ordered TaIr6Al0.5Ga0.5 (space group I4/mmm, #139) | PET-OMat-S (machine-learned potential) | enthalpy of formation: -0.48 eV per atom
Th3P4-type La3Te4, uniaxially strained by -2% along [110] | GGA-PBEsol | volume per atom: 30.6 Å³ per atom; vs experimental value: unstrained La3Te4 (I-43d): volume 31.79 Å³/atom (diffraction)